Computed values

Cs3Rb2CuBiSb in R3m, at 4 GPa by DFT-PBEsol -> hole mass (harmonic mean over directions) 0.826 m_e
Mg₃Pb₃Se₂Te₄ in P3m1 by DFT (LDA) -> hole mass (harmonic mean over directions) 0.713 m_e
SnTe, sheet by DFT-PBEsol -> hole mass (harmonic mean over directions) 0.047 m_e
Na₂YBiO₄ in P2/m by OFR2 -> hole mass (harmonic mean over directions) 1.022 m_e
Be₂ZnS₂Se in Cmc2₁ by DFT (r2SCAN) -> hole mass (harmonic mean over directions) 0.490 m_e
V₂MoO₈ in Cmm2, ε = +1.5% along [100], all other strain components zero by TASK -> hole mass (harmonic mean over directions) 2.028 m_e
Li3NbO4 in I-42m by DFT-PBEsol (remark: doubtful) -> hole mass (harmonic mean over directions) 2.192 m_e
BaCdGeS₄ in P2₁/m by WC+SOC -> hole mass (harmonic mean over directions) 0.847 m_e
SnO (tin monoxide) in Pca2₁, +1.5% [100] uniaxial strain by SCAN+rVV10 -> hole mass (harmonic mean over directions) 0.834 m_e, median energy of the optical transitions 4.476 eV, energy relative to the unstrained cell 0.463 meV/atom, uniaxial stress, positive in tension 0.671 GPa
Mg5ZnSTe5 in P3m1 by DFT (r2SCAN) -> hole mass (harmonic mean over directions) 0.451 m_e
CuMnO2 in P-1, +1% uniaxial strain along [100] by DFT (r2SCAN) -> hole mass (harmonic mean over directions) 2.202 m_e, largest spin moment on one atom 3.709 μB, energy relative to the unstrained cell 0.654 meV/atom, uniaxial stress, positive in tension 2.118 GPa [measured: unstrained CuMnO2 (triclinic, magnetically ordered, P-1): ordered moment = 3.05 μB (powder, for Mn, earlier neutron diffraction)]
C₆H₂₂Br₄N₂Sn in P-1 by PBEsol+D3(BJ) -> hole mass (harmonic mean over directions) 2.770 m_e
C₆NH₆Br₃ in P2₁/m, (001) in-plane biaxial strain of -3%, no out-of-plane cell relaxation by rev-vdW-DF2 (remark: doubtful) -> hole mass (harmonic mean over directions) 2.122 m_e
BaHfSb₂O₈ in C2/m, in the BaHfAs₂O₈ lattice by hybrid DFT (HSE06) (remark: doubtful) -> hole mass (harmonic mean over directions) 2.551 m_e
In₃GaAl₂As₆ in Cm by TPSS -> hole mass (harmonic mean over directions) 0.088 m_e, median energy of the optical transitions 3.526 eV
NaRhS₂ in R-3m by DFT (LDA) -> hole mass (harmonic mean over directions) 1.325 m_e
C₇BrF₄N in Pna2₁, pressure: 1 GPa by DFT (LDA) -> hole mass (harmonic mean over directions) 2.956 m_e
GaBr₂I in C2/m, in the ScBr₂I lattice by vdW-DF (remark: doubtful) -> hole mass (harmonic mean over directions) 2.389 m_e
alpha-krypton difluoride in I4/mmm, pressure: 1.5 GPa by vdW-DF2 (remark: doubtful) -> hole mass (harmonic mean over directions) 3.011 m_e
Sc₃BN₄ in Imm2 by DFT (r2SCAN) -> hole mass (harmonic mean over directions) 0.763 m_e
Bi3O4At in P4/mmm by DFT (r2SCAN) -> hole mass (harmonic mean over directions) 0.547 m_e, median energy of the optical transitions 5.327 eV
SrB₂S₄ in I4/m by rSCAN -> hole mass (harmonic mean over directions) 0.960 m_e
HfPdPb in F-43m by TASK -> hole mass (harmonic mean over directions) 0.331 m_e
ordered Ga₀.₂₅Sc₀.₂₅Al₀.₅N in I-4m2 by DFT-PBEsol -> hole mass (harmonic mean over directions) 0.431 m_e
ordered W₀.₅Mo₀.₅S₀.₅Se₁.₅ in Pm, -1.6% [010] uniaxial strain by r²SCAN+D3(BJ) -> hole mass (harmonic mean over directions) 0.883 m_e, energy relative to the unstrained cell 3.346 meV/atom, uniaxial stress, positive in tension -3.330 GPa
Pb₃CdSe₂Te₂ in R-3m, in the Pb₃ZnSe₂Te₂ lattice by DFT (r2SCAN) -> hole mass (harmonic mean over directions) 0.349 m_e
GeI₄ (germanium tetraiodide) in I-42m, pressure: 6 GPa by TASK -> hole mass (harmonic mean over directions) 0.466 m_e
CsCl-type magnesium oxide, pressure: 16 GPa by LMBJ -> hole mass (harmonic mean over directions) 1.095 m_e
AuCuO in Cmcm by DFT (r2SCAN) (remark: doubtful: the gap is so narrow that the bands may be inverted) -> hole mass (harmonic mean over directions) 0.530 m_e
AgSb2BiSe6, sheet by AM05 (remark: doubtful: the gap is so narrow that the bands may be inverted) -> hole mass (harmonic mean over directions) 0.171 m_e
Al4SiO8 in C2/m, -2.4% biaxial strain in the (001) plane by DFT (r2SCAN) -> hole mass (harmonic mean over directions) 4.960 m_e, energy relative to the unstrained cell 15.10 meV/atom, mean in-plane stress, positive in tension -10.15 GPa
Pb4Se3Te in P4mm by DFT (r2SCAN) -> hole mass (harmonic mean over directions) 0.152 m_e